DFT results

compound & space group & system & lab value & theory & remark & result \\
\hline
ordered In$_{0.5}$Al$_{0.5}$GaPBi & Amm2, No. 38 & - & - & HSE & - & longitudinal wave velocity of the polycrystalline aggregate 4.136 km s⁻¹; transverse sound velocity v$_t$ of the polycrystalline aggregate 2.344 km s⁻¹; Debye temperature from elastic wave velocities 258.4 K \\
Sr2TaO4 & I4/mmm & at 2 GPa & - & HSE & without LO-TO splitting & maximum zone-center phonon frequency (no LO-TO splitting) 646 cm^-1 \\
GaNaO$_4$Zn$_2$ & I-42m, No. 121 & - & - & MACE-MPA-0 (machine-learned potential) & - & shear modulus (VRH average) 33.90 GPa; E$_{Hill}$ 91.53 GPa; single-crystal elastic constant C11 134.2 GPa; single-crystal elastic constant C12 85.03 GPa; single-crystal elastic constant C13 91.47 GPa; single-crystal elastic constant C33 114.0 GPa \\
CuInMgS$_4$Zn & I-4, No. 82 & shear strain of +4.5% between the [001] and [110] directions & - & r²SCAN & - & wavenumber of the lowest-lying optical phonon at the Brillouin zone centre (negative if imaginary) 84.72 cm^-1; mean high-frequency relative permittivity 5.980; orientationally averaged refractive index in the long-wavelength limit 2.445 \\
Zn4SeSPo2 & I-4 & +2% uniaxial strain along [110] & - & GGA-PBEsol & - & cell volume per atom 25.5 Å³/atom \\
ordered In$_{0.5}$Ga$_{0.5}$P$_{0.5}$Sb$_{0.5}$ & P3m1, No. 156 & -3% equibiaxial strain in (0001), other strain components zero & - & r²SCAN & - & mean distance to the closest neighbouring atom 2.513 Å; shortest bond length from In to its first coordination sphere 2.519 Å; longest In–X distance (X = first-shell neighbor) 2.695 Å \\
B$_3$N$_2$P & P3m1, No. 156 & - & - & SCAN & doubtful: it includes the strain energy of another functional's geometry & enthalpy of formation -0.58 eV per atom \\
F$_6$HgPt & R-3, No. 148 & - & - & B3LYP+SOC & - & theoretical min. direct gap 3.950 eV \\
PbTi$_3$ & P6$_3$/mmc, No. 194 & - & - & HSE & - & N(E) within ~0.2 eV of E$_F$ 0.821 states/eV per atom \\
ordered Ti$_2$Ni$_2$InSb$_{0.5}$P$_{0.5}$ & I-4, No. 82 & - & - & r2SCAN+rVV10 & - & enthalpy of formation -0.60 eV per atom \\
graphite (C) & P63/mmc & - & volume 8.82 Å³/atom (diffraction) & DFT-LDA & - & cell volume per atom 8.6 Å³/atom \\
AlNi$_3$Zn$_3$ & R-3m, No. 166 & - & - & PET-OMat-S (machine-learned potential) & without LO-TO splitting & maximum zone-center phonon frequency (no LO-TO splitting) 333 cm^-1 \\